DFT results

1. LiAg3Br4 (space group I-42m): r2SCAN+rVV10 nearest neighbours (Li–Br) 2.50 Å, nearest neighbours (Ag–Br) 2.68 Å
2. α-K3NiO2: r²SCAN volume 21 Å³ per atom; vs experimental value: volume = 21.34 Å³/atom (diffraction)
3. Cs2WOF5 (space group I4mm): r2SCAN+U mean Bader basin volume (Cs) 35.9 Å³, mean Bader basin volume (W) 9.7 Å³, mean Bader basin volume (O) 18.3 Å³, mean Bader basin volume (F) 16.6 Å³
4. Sr2Ir4Sn3Ge (space group P-4m2): r²SCAN formation energy -0.5 eV per atom
5. CaSnO2S (space group P4mm): r²SCAN mean Bader basin volume (Ca) 12.4 Å³, mean Bader basin volume (Sn) 13.1 Å³, mean Bader basin volume (O) 14.1 Å³, mean Bader basin volume (S) 31.6 Å³
6. Rh6PtGa (space group C2/m): r²SCAN electrons per atom (filled shells, Rh 4d) 8.2, band centre from the Fermi level (filled shells, Rh 4d) -2.93 eV, electrons per atom (filled shells, Pt 5d) 8.8, band centre from the Fermi level (filled shells, Pt 5d) -3.86 eV, electrons per atom (filled shells, Ga 4s) 1.1, band centre from the Fermi level (filled shells, Ga 4s) -7.63 eV
7. CaMg3Si3O10 (space group P-1): r²SCAN electron mass (at 17° from [1−10]) 0.47 m_e, electron mass (across that direction) 0.44 m_e
8. Rb2PoCl4 (space group I4/mmm): r2SCAN+rVV10 formation energy -1.7 eV per atom